Calculations on chalcopyrite silver aluminum sulfide with r2SCANh yield a volume of 21.2 A^3/atom. Measurements on it find a volume of 20.80 Å³/atom (diffraction).